GFN1-xTB (tight binding) predicts that SnGe9 (R3m, rhombohedral) has a cell volume per atom of 25.1 Å^3/atom.
DFT-PBE gives K2MgHfO4 (C2/m, monoclinic) (ε_[001] = +1%, uniaxial) an electron band mass of 0.82 m_0.
HSE06@PBE gives AlNO4 (P3121, trigonal) a calculated direct gap Eg,dir of 7.998 eV.
PET-OMAD-S+D3(BJ) (machine-learned potential) predicts that high cristobalite (SiO2) (ε_[111] = +2.4%, uniaxial) has a cell volume per atom of 17.2 Å^3/atom. As measured, unstrained SiO2 (Fd-3m) has a volume of 15.04 Å³/atom (diffraction).
EAM (force field) gives CoCu (Pm-3m) an elastic constant C11 of 116.6 GPa, an elastic constant C12 of 131.8 GPa and an elastic constant C44 of 102.7 GPa.
DFT-PBEsol gives Cd3In (Immm, orthorhombic) (ε_[100] = -0.8%, uniaxial) a cell volume per atom of 22.5 Å^3/atom.
DFT-HSE06 gives LaTaO4 (P-4m2) a calculated E_gap of 3.51 eV.
GW (G0W0@PBE) predicts that Li2CuBr3 (P-3m1, trigonal) has a calculated E_gap of 3.53 eV.
DFT-PBE gives wurtzite AlAs (P63mc, hexagonal) (remark: without LO-TO splitting) a maximum zone-center phonon frequency (no LO-TO splitting) of 349 cm^-1. Experimentally, AlAs (zinc blende, F-43m) has a highest zone-centre phonon of 363 cm⁻¹ (Raman).
revTPSS predicts that TaNbN2 (P-6m2, hexagonal) has a cell volume per atom of 10.8 Å^3/atom.
DFT-PBEsol gives RbLaTiNbO6 (F-43m, cubic) (at the lattice parameters of KLaTiNbO6) a N(E) within ~0.2 eV of EF of 0.209 states/eV per atom.
PBE0 predicts that Ta2O5 (Pbam, orthorhombic) (biaxial ε∥ = -3%, (001) plane) has a calculated direct gap Eg,dir of 5.225 eV. As measured, unstrained Ta2O5 (Amm2) has a band gap of 4.0 eV (powder, diffuse reflectance).
DFT-PBE gives TaVSe5 (Pm, monoclinic) an average distance from the Se site to its first coordination shell of 2.513 Å.
DFT-r2SCAN gives MgZnO2 (P3m1) (-3% biaxial strain in the (10-10) plane, other dimensions held) an average distance from each atom to its closest neighbor of 2.058 Å, a shortest Zn–neighbor distance in the first coordination shell of 2.079 Å and a longest Zn bond length in the first coordination shell of 2.121 Å.
PET-MAD-S 1.6 (machine-learned potential) gives CoAuSe4 (P21/c, monoclinic) (ε_biax = +2% in the (001) plane, all other strains zero) an E_strain of 8.559 meV atom⁻¹ and an average in-plane stress (tensile positive) of 3.323 GPa.
DFT-PBEsol gives ScGaN2 (P3m1, trigonal) (at the lattice parameters of ScAlN2) (remark: without LO-TO splitting) a maximum zone-center phonon frequency (no LO-TO splitting) of 641 cm^-1.
rSCAN gives WMoN2 (P-3m1, trigonal) (ε_[0001] = +1%, uniaxial) a N(E) within ~0.2 eV of EF of 0.430 states/eV per atom and an average vF of 7.529 10⁵ m/s.
MACE-MPA-0 (machine-learned potential) gives Hf5C4N (R-3m) (remark: without LO-TO splitting) a maximum zone-center phonon frequency (no LO-TO splitting) of 669 cm^-1.
DFT-r2SCAN predicts that SrCaZr2O6 (P4mm, tetragonal) (remark: doubtful) has an electron band mass of 0.65 m_0.
LAK predicts that Ca2PbZrO6 (Fm-3m) has a calculated E_gap of 3.25 eV.
GFN1-xTB (tight binding) predicts that zinc-blende BP (ε_biax = +2.25% in the (001) plane, all other strains zero) (remark: without LO-TO splitting) has a maximum zone-center phonon frequency (no LO-TO splitting) of 747 cm^-1. When unstrained BP (zinc blende, F-43m) is measured, the highest zone-centre phonon is 794 cm⁻¹ (300 K, Raman scattering).
DFT-PBE predicts that ZrTi2N3 (Immm) has a longest Ti bond length in the first coordination shell of 2.208 Å.
WC predicts that Ta3WC4 (R-3m, rhombohedral) (external pressure of 20 GPa) has a N(E) within ~0.2 eV of EF of 0.319 states/eV per atom.
DFT-PBEsol gives Au2NiSn (Fm-3m, cubic) a cell volume per atom of 16.5 Å^3/atom.